r2SCAN run on delafossite AgAlO2 (R-3m), (01-12) surface finished: γ_surf = 0.99 J m⁻²
Boltzmann equation in r2SCAN run on calcite-type ScBO3, temperature: 300, grain: 20 finished: average lattice thermal conductivity at 300 K from the Boltzmann transport equation with r2SCAN = 17.95 W/m-K, r2SCAN BTE phonon thermal conductivity κ_ph in the direction of poorest heat conduction at 300 K = 17.15 W/m-K, highest-to-lowest directional ratio of lattice thermal conductivity κ_l at 300 K obtained by solving the BTE with r2SCAN force constants = 1.07, r2SCAN BTE mode-averaged phonon linewidth normalized by frequency at 300 K = 1.10 %, Wigner coherence term as a fraction of the total lattice thermal conductivity at 300 K (r2SCAN, Boltzmann transport) = 2.00 %, mean phonon thermal conductivity κ_ph at 300 K and 20 nm grain size calculated with the r2SCAN functional = 7.5 W/m-K; vs experiment: thermal conductivity 23 W/(m K) (along c, 300 K, absolute steady-state longitudinal heat flow)
strained cells' stresses (r2SCAN) run on rhombohedral ordered Cd0.5Zn0.5Se0.5S0.5 (R3m) finished: longitudinal modulus used as AMSET input = 89 GPa
r2SCAN run on cubic Li-Mg-Pd-Be compound Li3MgPd4Be16 (P-43m) finished: theoretical density = 4.36 g/cm³, energy relative to the most stable decomposition products = 9 meV/atom, energy of cohesion = 3.78 eV/atom, total density of states (TDOS) at E_F = 0.25 per eV per atom